Calculated properties

According to r2SCAN+rVV10, orthorhombic silicon diphosphide [Pnma, orthorhombic] has a cell volume per atom of 21 Å³/atom. When SiP2 (Pa-3) is measured, the volume is 15.36 Å³/atom (diffraction). According to GAM, a (11-20) slab of CuNi2Ru [R3m, rhombohedral] (6.4 Å thick) (remark: doubtful: it includes the strain energy of another functional's geometry) has a surface energy σ of 2.2 J/m². According to PET-OMAD-S (machine-learned potential), In on the Au site (In_Au) in Au2Nb [P6/mmm, hexagonal] (1 out of 18) has a substitution energy of 0.4 eV. At the PBEsol+DMFT level, a (11-20) slab of C3NTi3V [R3m, rhombohedral] (4.5 Å thick) shows a largest local d moment surviving at long times in the paramagnet of 0.133 μ_B, a highest instantaneous on-site magnetic moment of the d electrons of 1.766 μ_B and a m*/m_band of 1.137. At the DSH level, a neutral H interstitial in LiCa4B3N6 [Im-3m] (28-atom cell) (remark: doubtful) shows a theoretical widest band gap in the vicinity of the Fermi level of 1.716 eV. At the hybrid DFT (HSE06) level, Ge on the Ta site (Ge_Ta) in Ba2BiO6Ta [C2/m, monoclinic] (1 out of 4) (remark: doubtful) shows a total spin magnetic moment of the cell of 1 μ_B. At the r2SCAN+rVV10 level, a neutral vacancy on the Co sublattice (V_Co) in Al4CoTi [Amm2, orthorhombic] (36-site supercell) shows a density of states within about 0.4 eV of the Fermi energy of 0.527 states/eV per atom. According to MEAM (force field), Co4MnNi8 [C2/m, monoclinic] has a G_Hill of 84.67 GPa, a VRH-averaged elastic modulus E of 221.3 GPa, a VRH Poisson's ratio of 0.307, a longitudinal wave velocity of the polycrystalline aggregate of 5.891 km/s, a transverse elastic wave velocity in the polycrystal of 3.109 km/s and a Debye temperature Θ_D from the average sound velocity of 464.1 K. At the r2SCAN+rVV10 level, Zn on the Au site (Zn_Au) in A15 AuTa3 (1 out of 8) shows a substitution energy of 0.1 eV. At the DFT (r2SCAN) level, a neutral vacancy on the Se sublattice (V_Se) (site 2 of 4) in CrPSe4 [P-1, triclinic] (36-site supercell) shows a total spin magnetic moment of the cell of 18 μ_B and a maximum local spin moment of 3.072 μ_B. According to DD-r2SCANH, In2CrO6 [I-42m] has a strong-absorption onset (α = 10 μm⁻¹) of 4.112 eV, a spectral reflectance at 589 nm of 14.74 %, a refractive index at 589 nm of 2.247, an extinction coefficient κ (λ = 589 nm) of 0.000, a refractive index at 193 nm of 2.189 and an extinction coefficient κ (λ = 193 nm) of 1.331. According to hybrid DFT (HSE06), Fe on the Ni site (Fe_Ni) (site 2 of 4) in Ni7Pd3 [P-6m2, hexagonal] (x_Fe = 14.3%) has a density of states within about 0.4 eV of the Fermi energy of 0.483 states/eV per atom, a spin polarization ratio near the Fermi energy of -50.43 %, a total spin magnetic moment of the cell of 9.633 μ_B and a maximum local spin moment of 3.392 μ_B. According to hybrid DFT (HSE06), a neutral vacancy on the Ge sublattice (V_Ge) (site 4 of 11) in Ge11Sn [Pm, monoclinic] (Sn-rich limit, 24-atom supercell) (remark: doubtful: it includes the strain energy of another functional's geometry) has a formation enthalpy of 2.0 eV. According to MS0, Sb on the Sn site (Sb_Sn) in Ni10Sn3 [P63/m, hexagonal] (1 out of 6) has a density of states within about 0.4 eV of the Fermi energy of 1.080 states/eV per atom. At the AK13 level, Rh on the W site (Rh_W) in scheelite calcium tungstate (x_Rh = 12.5%) shows a total spin magnetic moment of the cell of 0.998 μ_B and a maximum local spin moment of 0.392 μ_B. According to PET-OMat-S (machine-learned potential), the (001) surface of Mg5Rh4Ga2 [P-1] (7.5 Å film) has a surface energy σ of 1.5 J/m². According to DFT (PBEsol), As on the Te site (As_Te) in CdCu2S2SiTe2 [C2, monoclinic] (1 out of 8) has a substitution energy of 0.6 eV. At the hybrid DFT (HSE06) level, Nb substituting for Cu in Ba2CuO3 [Immm] (1 in 5) shows a substitution energy of -4.4 eV. At the r2SCAN+SOC level, a neutral vacancy on the Nb sublattice (V_Nb) in NbZr2 [P4/nmm, tetragonal] (Nb-rich limit, 24-atom supercell) (remark: doubtful: it includes the strain energy of another functional's geometry) shows a formation enthalpy of 2.1 eV. According to MS-PBEl, the (100) surface of Mg3S2Se [Immm] (5.6 Å film) has a theoretical direct gap E_g,dir of 1.066 eV. At the HSEsol level, a (11-20) slab of CdHgMg2Se4 [P3m1, trigonal] (6.4 Å thick) shows an electron affinity χ of 3.8 eV. According to r2SCAN+rVV10, a (110) slab of F6Pb2Sr [Immm, orthorhombic] (10.1 Å thick) has a surface energy σ of 0.4 J/m². At the r2SCAN+rVV10 level, Mg on the Ag site (Mg_Ag) in AgCsS3Te [P21/c, monoclinic] (1 out of 4) (remark: doubtful) shows a substitution energy of -1.8 eV. At the HSE03 level, a (111) thin film of In2La6N (thickness: approx. 12 Å, indexing: ordered cell, substitution: Ga for outermost In) shows a theoretical band gap of 0.0 eV.